Calculated properties

- Cu1 Ge4 Se2 Te3 (Cm, No. 8): PET-MAD-S 1.6 (machine-learned potential) (remark: without LO-TO splitting) highest phonon wavenumber at q = 0 (without LO–TO splitting) 198 cm-1
- Mo1 N2 Ru1 (P3̄m1, No. 164): PET-OMat-S (machine-learned potential) (remark: without LO-TO splitting) highest phonon wavenumber at q = 0 (without LO–TO splitting) 483 cm-1
- SnGe2SiO8 (C2): rigid-ion Morse (force field) (remark: without LO-TO splitting) highest phonon wavenumber at q = 0 (without LO–TO splitting) 1061 cm-1
- C1 N1 Ti1 W1 (Cm, No. 8): PET-MAD-S 1.6 (machine-learned potential) (remark: without LO-TO splitting) highest phonon wavenumber at q = 0 (without LO–TO splitting) 693 cm-1
- Al1 N2 Y1 (P4/mmm, No. 123), lattice fixed to that of YScN₂: PET-MAD-S 1.6 (machine-learned potential) (remark: without LO-TO splitting) highest phonon wavenumber at q = 0 (without LO–TO splitting) 534 cm-1
- TaMo2 (I4/mmm): DFT-PBE (remark: without LO-TO splitting) highest phonon wavenumber at q = 0 (without LO–TO splitting) 271 cm-1
- Mg1 O4 Si1 Zn1 (Imma, No. 74): MACE-MPA-0 (machine-learned potential) (remark: without LO-TO splitting) highest phonon wavenumber at q = 0 (without LO–TO splitting) 701 cm-1
- Pb1 Si5 (P3m1, No. 156): DFT (LDA) (remark: without LO-TO splitting) highest phonon wavenumber at q = 0 (without LO–TO splitting) 488 cm-1
- Sr2ZnN2 (I4/mmm), -1% biaxial strain in the (001) plane: DFT-PBE (remark: without LO-TO splitting) highest phonon wavenumber at q = 0 (without LO–TO splitting) 631 cm-1
- wurtzite ZnTe (P63mc): MACE-MPA-0+D3(BJ) (machine-learned potential) (remark: without LO-TO splitting) highest phonon wavenumber at q = 0 (without LO–TO splitting) 180 cm-1 [observed: ZnTe (zinc blende, F-43m): highest zone-centre phonon 177 cm⁻¹ (single crystal, 300 K, off-resonance Raman)]
- S2 W1 (P6₃/mmc, No. 194), (0001) plane strained biaxially by +2%, remaining dimensions unchanged: GFN1-xTB (tight binding) (remark: without LO-TO splitting) highest phonon wavenumber at q = 0 (without LO–TO splitting) 437 cm-1 [observed: S2 W1 (P63/mmc): highest zone-centre phonon 438 cm⁻¹ (at 300 K, by infrared reflectance, on a pressed pellet)]
- Ni7 Pd1 (Pmmm, No. 47): SevenNet-0 (machine-learned potential) (remark: without LO-TO splitting) highest phonon wavenumber at q = 0 (without LO–TO splitting) 302 cm-1
- HfSiC2 (P3m1): DFT-PBEsol (remark: without LO-TO splitting) highest phonon wavenumber at q = 0 (without LO–TO splitting) 819 cm-1
- fluorite-type Al₂Cu, -1.5% biaxial strain parallel to (001): EAM (force field) (remark: without LO-TO splitting) highest phonon wavenumber at q = 0 (without LO–TO splitting) 344 cm-1
- Al4Te2SeS (P3m1), at 0.5 GPa: PBE+D3(BJ) (remark: without LO-TO splitting) highest phonon wavenumber at q = 0 (without LO–TO splitting) 460 cm-1
- Al5 As1 P4 (I4̄, No. 82), lattice fixed to that of Al₅P₄Sb: PET-OMat-S (machine-learned potential) (remark: without LO-TO splitting) highest phonon wavenumber at q = 0 (without LO–TO splitting) 399 cm-1
- SrAl2HfO6 (R32): SevenNet-l3i5 (machine-learned potential) (remark: without LO-TO splitting) highest phonon wavenumber at q = 0 (without LO–TO splitting) 757 cm-1
- NiCdIn8 (C222): SevenNet-l3i5 (machine-learned potential) (remark: without LO-TO splitting) highest phonon wavenumber at q = 0 (without LO–TO splitting) 154 cm-1
- NaCl-type CsCl: DFT-r2SCAN (remark: without LO-TO splitting) highest phonon wavenumber at q = 0 (without LO–TO splitting) 102 cm-1 [observed: CsCl (Pm-3m): highest zone-centre phonon 101 cm⁻¹ (film, far-infrared transmission)]
- C, 2D sheet, under an in-plane biaxial strain of +1.6%: PET-OMat-S (machine-learned potential) (remark: without LO-TO splitting) highest phonon wavenumber at q = 0 (without LO–TO splitting) 1460 cm-1
- MgSiO3 (C2/m), +1.5% uniaxial strain along [010]: rigid-ion Morse (force field) (remark: without LO-TO splitting) highest phonon wavenumber at q = 0 (without LO–TO splitting) 919 cm-1 [observed: unstrained MgSiO3 (R-3): highest zone-centre phonon 802 cm⁻¹ (powder, 293 K, Raman spectroscopy)]
- B8 Fe1 Mn1 (P2/m, No. 10): MACE-MPA-0 (machine-learned potential) (remark: without LO-TO splitting) highest phonon wavenumber at q = 0 (without LO–TO splitting) 830 cm-1
- As2 C1 Ca2 Sc2 (P6̄m2, No. 187), +3.6% [0001] uniaxial strain, lateral dimensions fixed: DFT-r2SCAN (remark: without LO-TO splitting) highest phonon wavenumber at q = 0 (without LO–TO splitting) 380 cm-1
- B1 Be2 Cs1 F2 O3 (R32, No. 155): DFT-PBEsol (remark: without LO-TO splitting) highest phonon wavenumber at q = 0 (without LO–TO splitting) 1282 cm-1